Calculated properties

formula	space group	case	observed	theory	remark	result
SSe<sub>4</sub>TeZn<sub>6</sub>	C222	-	-	DFT-LDA	-	mean electron effective mass 0.09 electron masses
Hf<sub>4</sub>NO(001) slab	P2<sub>1</sub>/c	14.0 Å thick layer	-	HSE	-	computed band gap 0.00 eV
BaCuPdSi	R3m	-	-	BLYP	doubtful: it includes the strain energy of another functional's geometry	formation energy -0.43 eV per atom
FeGe2	I4/mcm	As substituting for Ge, 1 in 16	-	PET-OMat-S (machine-learned potential)	-	substitution energy 0.10 eV
AgPd<sub>4</sub>(001) slab	Immm	6.9 Å thick layer	-	MACE-MPA-0 (machine-learned potential)	-	surface energy 1.52 J/m²
Bi2O2S	C2/c	Zr substituting for Bi, 1 in 16	-	HSE	-	computed widest gap near the Fermi level 2.025 eV; computed gap between filled and empty levels 0.000 eV
Li2AgMnCl6	P1	-	-	r²SCAN	-	lattice constant a 6.270 Å; lattice constant b 6.349 Å; lattice constant c 6.808 Å
AgPd<sub>3</sub>Te(010) slab	P2<sub>1</sub>/m	9.4 Å thick layer	-	HSE	-	computed band gap 0.00 eV
As<sub>4</sub>Ni<sub>4</sub>Ti<sub>3</sub>	I-42m	tin-on-arsenic substitution (site 2 of 2), 1 out of 12	-	GGA-PBEsol	doubtful: the moment doesn't fit the electron count, so bands are partly filled on this k-mesh	net spin moment of the cell 0.765 μB; largest spin moment on one atom 0.113 μB
IrO<sub>5</sub>Y	C2/c	sulfur-on-oxygen substitution (site 1 of 3), 1 out of 20	-	HSE	-	density of states within about 0.4 eV of the Fermi level 0.138 states/eV per atom
Co5Ga4Al	P4/mmm	(101) surface, 5.6 Å film	-	MACE-MPA-0 (machine-learned potential)	-	surface energy 2.23 J/m²
AsBi<sub>2</sub>PSc<sub>4</sub>	P2/m	neutral vacancy on the scandium sublattice (next to 2 As, 3 Bi and 1 P), supercell of 32 atoms	-	mBEEF	-	density of states within about 0.4 eV of the Fermi level 0.317 states/eV per atom
Pt4Cu5Al	P-1	(100) surface, 8.4 Å film	-	BEEF-vdW	doubtful: it includes the strain energy of another functional's geometry	surface energy 1.64 J/m²
MgNZr<sub>2</sub>	R3m	-	-	HSE	-	computed band gap 0.00 eV
AuCu<sub>2</sub>Mg	I4/mmm	-	-	r²SCAN	-	formation energy -0.21 eV per atom
BaCoNiP<sub>2</sub>	I-4m2	-	-	r²SCAN	-	density of states within about 0.2 eV of the Fermi level 0.832 states/eV per atom
Ir<sub>6</sub>NiPdPt<sub>4</sub>	P-1	-	-	DFT-LDA	-	density of states within about 0.4 eV of the Fermi level 1.311 states/eV per atom
Nb<sub>3</sub>Ta<sub>4</sub>W	P4/mmm	neutral vacancy on the tantalum sublattice (14-fold site), 32-atom supercell, referenced to the pure elements	-	r²SCAN	-	formation energy 3.97 eV
BeHgS<sub>2</sub>(100) slab	Pmn2<sub>1</sub>	5.5 Å thick layer	-	r2SCAN+SOC	doubtful: it includes the strain energy of another functional's geometry	surface energy 0.35 J/m²
SrRu2O6	P-31m	-	a = 5.207, c = 5.222 Å (7.5 K, neutron powder diffraction)	r²SCAN	-	lattice constant a 5.266 Å; lattice constant c 5.117 Å
Na2AgSbBr6	R3	neutral Br vacancy (site 1 of 2), 40-atom cell, from the pure elements	-	GGA-PBEsol	-	formation energy 2.52 eV
CuO<sub>3</sub>Si	Pmma	vanadium-on-copper substitution, with 25% vanadium	-	r2SCAN+D3(BJ)	not the ground state	lattice constant a 9.046 Å; lattice constant b 2.847 Å; lattice constant c 4.507 Å; mean distance from the doped site to its 4 nearest neighbours 1.942 Å
PRhTi	P31m	neutral vacancy on the titanium sublattice, supercell of 27 atoms	-	HSE	-	density of states within about 0.4 eV of the Fermi level 0.509 states/eV per atom
Ba<sub>3</sub>Hg<sub>2</sub>Mg<sub>3</sub>N<sub>3</sub>Sr<sub>3</sub>Zn	Pmmm	-	-	PET-OMat-S (machine-learned potential)	-	volume 26.9 Å³ per atom
rock salt InP	Fm-3m	gold-on-indium substitution, 1 out of 27	-	BLYP	doubtful	density of states within about 0.4 eV of the Fermi level 0.452 states/eV per atom
HfTiAsP	P-3m1	(11-20) surface, 7.2 Å film	-	r²SCAN	-	surface energy 1.71 J/m²
β-O<sub>2</sub>Pb(001) slab	-	5.1 Å thick layer	-	HSE	-	computed smallest direct gap 1.693 eV
BaCuGa<sub>4</sub>Pt<sub>2</sub>(10-10) slab	R-3m	3.7 Å thick layer	-	GGA-PBEsol	-	work function 4.01 eV
B<sub>6</sub>Fe<sub>2</sub>U	Immm	selenium-on-boron substitution (3-fold site), 1 out of 18	-	GGA-PBEsol	-	substitution energy 5.34 eV
IrLaOSb	P4/nmm	neutral iridium antisite on the lanthanum site, supercell of 32 atoms	-	optB88-vdW	-	density of states within about 0.4 eV of the Fermi level 0.292 states/eV per atom
TaTiW	P3m1	molybdenum-on-tantalum substitution, 1 out of 9	-	r²SCAN	-	lattice constant a 4.526 Å; lattice constant c 2.820 Å; mean distance from the doped site to its 14 nearest neighbours 2.956 Å; change in volume per atom -0.672 %
Au<sub>4</sub>GaSc<sub>2</sub>Zn(11-20) slab	R-3m	6.9 Å thick layer	-	HISS	-	work function 4.21 eV